Calculated properties

Q: What does EAM (force field) give for L12 ZrPt₃ (Pm3̄m, cubic)?
A: The cell volume per atom is 17 A^3/atom.
Experiment gives it a volume of 15.88 Å³/atom (diffraction).

Task: estimate the r²SCAN+D3(BJ) result for BaAg₂F₁₂ (P4̄m2, tetragonal).
Answer: cell volume per atom 16 A^3/atom

Task: estimate the r²SCAN result for HfVGa (P4/nmm, tetragonal).
Answer: cell volume per atom 17 A^3/atom

Task: estimate the r²SCAN result for Cu2NiSn (P4/nmm).
Answer: cell volume per atom 13 A^3/atom
In the lab, Cu2NiSn (Fm-3m) shows a volume of 13.26 Å³/atom (diffraction).

Task: estimate the MACE-MPA-0 (machine-learned potential) result for MoRh₂Al (P4/mmm, tetragonal).
Answer: cell volume per atom 14 A^3/atom

Q: What does r²SCAN give for MgZrAuIn (F-43m)?
A: The cell volume per atom is 20 A^3/atom.

Q: What does PET-OMat-S (machine-learned potential) give for MgCu₂ (P6₃/mmc, hexagonal)?
A: The cell volume per atom is 14 A^3/atom.
In experiments on MgCu2 (Fd-3m), the volume is 14.42 Å³/atom (diffraction).

Q: What does r²SCAN give for TaWGe (P6̄2m, hexagonal)?
A: The cell volume per atom is 16 A^3/atom.

Task: estimate the r²SCAN result for Sc2NiAl (P4/mmm).
Answer: cell volume per atom 17 A^3/atom

Q: What does HSE06 give for Ag₄AlGa (P321, trigonal)?
A: The cell volume per atom is 17 A^3/atom.

Task: estimate the r²SCAN result for niobium dioxide (Cmcm, orthorhombic).
Answer: cell volume per atom 14 A^3/atom
As measured, NbO2 (I41/a) has a volume of 11.68 Å³/atom (diffraction).

Task: estimate the HSE06 result for Nb₂Rh₂AsP (P2₁/m, monoclinic).
Answer: cell volume per atom 15 A^3/atom

Task: estimate the GGA-PBEsol result for MoPd₃ (I4/mmm, tetragonal).
Answer: cell volume per atom 15 A^3/atom

Q: What does SevenNet-l3i5 (machine-learned potential) give for FeAs₄ (C2/m, monoclinic)?
A: The cell volume per atom is 19 A^3/atom.

Q: What does GGA-PBEsol give for U₄Ir₄GaSn (P4/m, tetragonal)?
A: The cell volume per atom is 20 A^3/atom.

Task: estimate the r²SCAN result for FeMoCo₁₆ (C2/m, monoclinic) (remark: doubtful).
Answer: cell volume per atom 11 A^3/atom

Task: estimate the GGA-PBEsol result for Sr₄Se₃ (C2/m, monoclinic).
Answer: cell volume per atom 33 A^3/atom

Q: What does HSE06 give for Na₂Li₂CaBi₂ (R3̄m, rhombohedral)?
A: The cell volume per atom is 27 A^3/atom.

Q: What does GGA-PBEsol give for Au₄Cu₃ (I4/mmm, tetragonal)?
A: The cell volume per atom is 15 A^3/atom.

Q: What does r²SCAN give for VCu3 (I4/mmm)?
A: The cell volume per atom is 12 A^3/atom.

Q: What does rev-vdW-DF2 give for AlSCl (P3m1, trigonal)?
A: The cell volume per atom is 23 A^3/atom.

Q: What does r²SCAN give for Sc₂FeAl₄Ge₂ (I4/mmm, tetragonal)?
A: The cell volume per atom is 17 A^3/atom.

Task: estimate the GGA-PBEsol result for MnAl₅ (P6̄2m, hexagonal).
Answer: cell volume per atom 14 A^3/atom

Q: What does HSE06 give for In₂GaP₃ (C2/m, monoclinic)?
A: The cell volume per atom is 19 A^3/atom.

Task: estimate the r²SCAN result for Mg3Tl4Al2 (C2/m).
Answer: cell volume per atom 24 A^3/atom

Task: estimate the GGA-PBEsol result for Nb₂RhCo (P4/mmm, tetragonal).
Answer: cell volume per atom 14 A^3/atom

Task: estimate the r²SCAN result for Zr₂TiN₃ (P6̄2c, hexagonal).
Answer: cell volume per atom 12 A^3/atom

Q: What does PET-MAD-S 1.6 (machine-learned potential) give for MgCd₂SSe₂ (Imm2, orthorhombic)?
A: The cell volume per atom is 27 A^3/atom.

Q: What does GGA-PBEsol give for Mg₂CuAs₂O₈ (P1̄, triclinic)?
A: The cell volume per atom is 12 A^3/atom.

Task: estimate the GGA-PBEsol result for In₅PAs₂Sb₂ (I4̄m2, tetragonal).
Answer: cell volume per atom 30 A^3/atom

Q: What does PET-MAD-S 1.6 (machine-learned potential) give for CdBeHg₂Te₄ (I4̄2m, tetragonal)?
A: The cell volume per atom is 32 A^3/atom.

Task: estimate the LDA result for zinc-blende boron phosphide.
Answer: cell volume per atom 11 A^3/atom
As measured, BP (F-43m) has a volume of 11.68 Å³/atom (diffraction).